DFT results

SbAlP2 (R3m) by DFT (PBEsol) -> volumetric mass density 3.451 g/cm3, avg. NN distance rNN 2.420 Å, cell length a 3.842 Å, c lattice constant 23.79 Å, average distance from the Sb site to its 4 nearest neighbors 2.827 Å
Cu2InScO4 (P-3m1) by r2SCAN meta-GGA -> volumetric mass density 5.524 g/cm3, avg. NN distance rNN 1.904 Å, cell length a 3.260 Å, c lattice constant 11.46 Å, average distance from the Sc site to its 6 nearest neighbors 2.130 Å
PtSe2 (Pa-3) by DFT (PBEsol) -> volumetric mass density 10.09 g/cm3, avg. NN distance rNN 2.537 Å, cell length a 6.149 Å, average distance from the Pt site to its 6 nearest neighbors 2.537 Å [experiment: PtSe2 (P-3m1): density 9.53 g/cm³]
simple cubic Sb by DFT (PBE) -> volumetric mass density 6.732 g/cm3, avg. NN distance rNN 3.108 Å, cell length a 3.108 Å, average distance from the Sb site to its 6 nearest neighbors 3.108 Å [experiment: a = 3.16 Å (diffraction); Sb (R-3m): density 6.69 g/cm³ (300 K)]
Ru2Co (C2/c) by DFT-LDA -> volumetric mass density 12.05 g/cm3, avg. NN distance rNN 2.518 Å, cell length a 7.754 Å, lattice constant b 4.497 Å, c lattice constant 4.916 Å, angle between the a and c axes of the conventional cell 122.9 deg
PdPt2Ni2 (Imm2) by DFT (PBEsol) -> volumetric mass density 15.35 g/cm3, avg. NN distance rNN 2.527 Å, cell length a 2.688 Å, lattice constant b 3.723 Å, c lattice constant 13.27 Å, average distance from the Pd site to its 12 nearest neighbors 2.672 Å
Cd4S2SeTe (C2/m) by r2SCAN meta-GGA -> volumetric mass density 6.496 g/cm3, avg. NN distance rNN 2.754 Å, cell length a 13.36 Å, lattice constant b 3.998 Å, c lattice constant 7.005 Å, angle between the a and c axes of the conventional cell 100.1 deg
Cu2Mn3VO8 (R-3m) by DFT (PBEsol) -> volumetric mass density 5.688 g/cm3, avg. NN distance rNN 1.942 Å, cell length a 5.753 Å, c lattice constant 14.38 Å, average distance from the Cu site to its 4 nearest neighbors 1.962 Å
HfZrSiGe (Pmma) by DFT (PBE) -> volumetric mass density 8.249 g/cm3, avg. NN distance rNN 2.740 Å, cell length a 7.580 Å, lattice constant b 3.945 Å, c lattice constant 4.987 Å, average distance from the Zr site to its 12 nearest neighbors 3.017 Å
η-AuSn4 (Ccce) by DFT (PBEsol) -> volumetric mass density 8.984 g/cm3, avg. NN distance rNN 2.856 Å, cell length a 6.559 Å, lattice constant b 11.75 Å, c lattice constant 6.444 Å, average distance from the Au site to its 8 nearest neighbors 2.873 Å [experiment: a = 6.547, b = 11.757, c = 6.496 Å (X-ray diffraction, on the paper's own axes); AuSn4 (Aea2): density 8.931 g/cm³ (297.8 K, specific gravity of alloy at this composition)]
Ga4TeSe3 (P3m1) by r2SCAN+D3(BJ) -> volumetric mass density 5.145 g/cm3, avg. NN distance rNN 2.470 Å, cell length a 3.837 Å, c lattice constant 32.58 Å
CuPt-ordered InGaSb2 (R3m) by DFT (PBE) -> volumetric mass density 5.335 g/cm3, avg. NN distance rNN 2.741 Å
SnZn3Hf4O12 (Im-3), +1.6% [110] uniaxial strain by DFT (PBEsol) -> volumetric mass density 8.569 g/cm3, avg. NN distance rNN 2.080 Å, d_min(O–first shell) 2.006 Å, maximum distance from O to its first-shell neighbors 2.084 Å, mean strain normal to the load axis -0.515 %
NbMoS4 (P-6m2) by rVV10 -> volumetric mass density 4.614 g/cm3, avg. NN distance rNN 2.470 Å, cell length a 3.302 Å, c lattice constant 12.09 Å, average distance from the S site to its 3 nearest neighbors 2.470 Å
V3InN4 (Pm-3m) by DFT (PBE) (remark: not the ground state) -> volumetric mass density 6.660 g/cm3, avg. NN distance rNN 2.161 Å, cell length a 4.321 Å, average distance from the V site to its 6 nearest neighbors 2.161 Å
ThMn2Si2 (I4/mmm) by DFT (PBEsol) (remark: not the ground state) -> volumetric mass density 8.258 g/cm3, avg. NN distance rNN 2.499 Å, cell length a 3.948 Å, c lattice constant 10.27 Å, average distance from the Mn site to its 4 nearest neighbors 2.355 Å [experiment: a = 4.021, c = 10.493 Å (ThCr2Si2 type, X-ray diffraction)]
MgCdZnO3 (P1), P1 ordering, 69% unlike pairs by DFT (PBEsol) -> volumetric mass density 5.243 g/cm3, avg. NN distance rNN 2.006 Å, cell length a 6.349 Å, lattice constant b 6.769 Å, c lattice constant 8.594 Å
NbMo3 (R-3m) by DFT (PBEsol) -> volumetric mass density 10.00 g/cm3, avg. NN distance rNN 2.736 Å, cell length a 8.935 Å, c lattice constant 2.743 Å, average distance from the Nb site to its 8 nearest neighbors 2.738 Å
SrCuHfO4 (I4mm) by DFT (PBEsol) -> volumetric mass density 7.691 g/cm3, avg. NN distance rNN 2.046 Å, cell length a 3.756 Å, c lattice constant 12.05 Å, average distance from the Sr site to its 8 nearest neighbors 2.561 Å
Ga2SbAs (P3m1), P3m1 order with 38% unlike pairs by DFT (PBEsol) -> volumetric mass density 5.454 g/cm3, avg. NN distance rNN 2.513 Å, cell length a 4.154 Å, c lattice constant 27.39 Å
SbNbP2I2 (P-6m2) by PBE+D3(BJ) -> volumetric mass density 6.272 g/cm3, avg. NN distance rNN 2.751 Å, cell length a 3.586 Å, c lattice constant 12.61 Å, average distance from the I site to its 3 nearest neighbors 2.830 Å
Ti3Ni3GeSi2 (P-62m) by DFT (PBEsol) -> volumetric mass density 6.332 g/cm3, avg. NN distance rNN 2.406 Å, cell length a 6.072 Å, c lattice constant 3.684 Å, average distance from the Ni site to its 12 nearest neighbors 2.647 Å
CsCl-type MnAu by DFT (PBE) -> volumetric mass density 12.79 g/cm3, avg. NN distance rNN 2.770 Å, cell length a 3.198 Å, average distance from the Au site to its 8 nearest neighbors 2.770 Å [experiment: a = 3.255 Å (β, CsCl type)]
HfZrCN (P1) by DFT (PBE) -> volumetric mass density 9.899 g/cm3, avg. NN distance rNN 2.287 Å, cell length a 6.381 Å, lattice constant b 6.391 Å, c lattice constant 6.446 Å